Computed values

Crystal & Symmetry & Theory & Remark & Highest Γ-point phonon frequency [1/cm] & measured \\
\hline
BaCuPS4 & No. 82 & r2SCAN+rVV10 & without LO-TO splitting & 515 & - \\
BaHI & No. 129 & r2SCAN+rVV10 & without LO-TO splitting & 823 & - \\
ZrCoGa & No. 189 & r2SCAN & without LO-TO splitting & 240 & - \\
AgBiO2 & No. 11 & r2SCAN+rVV10 & without LO-TO splitting & 570 & - \\
La2H4S & No. 166 & r2SCAN & without LO-TO splitting & 1108 & - \\
VW2Se2S4 & No. 156 & r2SCAN+rVV10 & has imaginary modes; without LO-TO splitting & 433 & - \\
K2Li3FeO4 & No. 14 & r2SCAN+U & without LO-TO splitting & 682 & - \\
Ag4IBr2Cl & No. 121 & r2SCAN+rVV10 & has imaginary modes; without LO-TO splitting & 194 & - \\
Mn3O2(BO3) & No. 55 & r2SCAN+U & without LO-TO splitting & 1296 & - \\
Sr2AlO3F & No. 129 & r2SCAN & without LO-TO splitting & 715 & - \\
Y5Ir3 & No. 130 & r2SCAN & without LO-TO splitting & 228 & - \\
Ag5(AsO4)Se & No. 129 & r2SCAN & without LO-TO splitting & 801 & - \\
Al(OH)2Cl·2H2O & No. 15 & r2SCAN+rVV10 & without LO-TO splitting & 3745 & - \\
Zr3Al2 & No. 136 & r2SCAN & without LO-TO splitting & 393 & - \\
HgCdS2 & No. 156 & r2SCAN+rVV10 & without LO-TO splitting & 296 & - \\
Ba4La2RuSbO12 & No. 12 & r2SCAN & without LO-TO splitting & 730 & - \\
Ta3SBr7 & No. 8 & r2SCAN+rVV10 & without LO-TO splitting & 423 & - \\
SrMnOSe & P21/m & r2SCAN & without LO-TO splitting & 606 & - \\
CuNiFe4O8 & C2/m & r2SCAN+U & without LO-TO splitting & 694 & - \\
CaY2ZrO6 & No. 146 & r2SCAN & without LO-TO splitting & 631 & - \\
BaLa2PtO5 & No. 127 & r2SCAN & without LO-TO splitting & 693 & - \\
AgAuS & No. 11 & r2SCAN+rVV10 & has imaginary modes; without LO-TO splitting & 322 & - \\
KPuO2(CO3) & No. 194 & r2SCAN & without LO-TO splitting & 1481 & - \\
LiLuW2O8 & No. 13 & r2SCAN & without LO-TO splitting & 921 & - \\
Ag2Au3S3 & C2 & r2SCAN+rVV10 & has imaginary modes; without LO-TO splitting & 398 & - \\
InNbO4 & No. 30 & r2SCAN & without LO-TO splitting & 837 & InNbO4 (P2/c): highest zone-centre phonon 817 cm⁻¹ (powder, Raman spectroscopy) \\
Na4NpO4(OH)3·2H2O & No. 2 & r2SCAN & without LO-TO splitting & 3745 & - \\
RbScCr2O8 & No. 12 & r2SCAN & without LO-TO splitting & 1036 & - \\
MgFe(CO3)2 & No. 2 & r2SCAN+U & without LO-TO splitting & 1445 & - \\
HfV2O6 & No. 8 & r2SCAN+U & has imaginary modes; without LO-TO splitting & 830 & - \\
Mg2Mn3O8 & C2/m & r2SCAN+U & without LO-TO splitting & 706 & - \\
YInO3 & No. 194 & r2SCAN & has imaginary modes; without LO-TO splitting & 633 & YInO3 (P63cm): highest zone-centre phonon 611 cm⁻¹ (powder, 295 K, Raman) \\